## Ba4Nb2O9 in P6_3/m, biaxially strained by +0.8% in the (0001) plane
PET-MAD-S 1.6 (machine-learned potential) results
volume per atom: 18 Å3/atom

## ordered In0.375Ga0.625Se, nanosheet, biaxial strain ε∥ = -2%
PBE results
remark: doubtful
electron affinity: 4.0 eV

## fcc Ni
PBE results
remark: doubtful
volumetric mass density: 8.962 g/cc
observed: density 8.902 g/cm³ (cubic close-packed, 298 K)

## AlNbO4 in Cmmm, +1% uniaxial strain along [001]
SevenNet-l3i5 (machine-learned potential) results
lowest zone-centre optic mode frequency (negative when imaginary): -109.6 cm-1

## Fe2PdZn in P4/mmm
WC results
remark: not the ground state; doubtful: the average over energy may be far from the value at the Fermi level itself, and can even change the other way
N(E) within ~0.4 eV of EF: 1.279 states/eV per atom

## Eu3Rh4Si16 in I4/mmm
PBE+U results
magnetization M: 0.3 Bohr magnetons per atom

## PtNi2PdGe2Si2 in Pm, in the PtCoNi2Ge2Si2 lattice
PBE results
N(E) within ~0.2 eV of EF: 0.233 states/eV per atom

## zincblende HfC
PBE results
K0: 158 GPa
observed: HfC (Fm-3m): bulk modulus 241 GPa (298 K)

## KNaCr2Se4 in C2/m, AFM, alternating (100) planes
vdW-DF-cx results
volume per atom: 22 Å3/atom

## BaMn2As2 in I4/mmm, biaxially strained by +1% in the (001) plane
CHGNet 0.3.0 (machine-learned potential) results
volume per atom: 22 Å3/atom

## MgGeSn2O6 in R3
HSE06 results
calculated smallest valence-to-conduction band gap at the same k-point: 3.217 eV

## ordered Hf0.5Zr0.5Se2 in I-4m2
MACE-MPA-0 (machine-learned potential) results
volume per atom: 27 Å3/atom

## ordered GaSb0.75As0.25 in P-43m
r²SCAN results
volumetric mass density: 5.469 g/cc
mean distance to the closest neighbouring atom: 2.561 Å
length of lattice vector a: 6.021 Å
avg. NN distance at the As site (4 neighbors): 2.514 Å

## Cu3Au-type NbIr3
PBEsol results
K0: 349 GPa

## GeSi3C3Sn in P3m1, ε_biax = +2% in the (0001) plane, all other strains zero
LDA results
N(E) within ~0.4 eV of EF: 0.133 states/eV per atom

## MgScGaO4 in R3m
PBEsol results
length of lattice vector a: 3.299 Å
c-axis lattice parameter: 25.05 Å
volumetric mass density: 4.283 g/cc
mean distance to the closest neighbouring atom: 1.971 Å

## ZrN in P6_3/mmc, uniaxial strain ∥ [11-20]: +0.75%
LDA results
length of lattice vector a: 3.149 Å
c-axis lattice parameter: 5.406 Å
volumetric mass density: 7.494 g/cc
mean distance to the closest neighbouring atom: 2.261 Å
minimum distance from Zr to its nearest neighbors: 2.261 Å
distance from zirconium to the furthest atom in its first coordination sphere: 2.273 Å
observed: unstrained ZrN (Fm-3m): density 7.32 g/cm³ (theoretical density)

## GeSi5 in P3m1
GW (G₀W₀@PBE) results
calculated smallest valence-to-conduction band gap at the same k-point: 1.950 eV

## CdSSe4 in Pmn2_1
PBE0 results
calculated smallest valence-to-conduction band gap at the same k-point: 2.075 eV

## 2H-SnS2 in P-3m1, biaxially strained by +0.8% in the (0001) plane
B3LYP results
calculated smallest valence-to-conduction band gap at the same k-point: 2.692 eV
observed: unstrained SnS2 (CdI2 type (C6), P-3m1): smallest direct gap 2.88 eV (direct transition, optical absorption)

## coesite (SiO2) in C2/c, biaxially strained by -4.5% in the (001) plane
PBEsol results
calculated smallest valence-to-conduction band gap at the same k-point: 6.060 eV
observed: unstrained SiO2 (P42/mnm): optical gap 8.75 eV (single crystal, 290 K, optical absorption threshold)

## Sr2ZrHfO6 in Cm
SevenNet-l3i5 (machine-learned potential) results
relative energy vs. the Amm2 polymorph: 0.00 meV per atom

## Ru3Pt in Pm-3m
LDA (VWN) results
N(E) within ~0.2 eV of EF: 0.998 states/eV per atom
avg. Fermi velocity vF: 5.907 10⁵ m/s

## VW3Ge2Si6 in Cm, ε_biax = +2% in the (100) plane, all other strains zero
PBEsol results
N(E) within ~0.4 eV of EF: 0.271 states/eV per atom
E(ε) − E(0): 16.11 meV per atom
average in-plane stress (σxx + σyy)/2 (tensile > 0): 9.200 GPa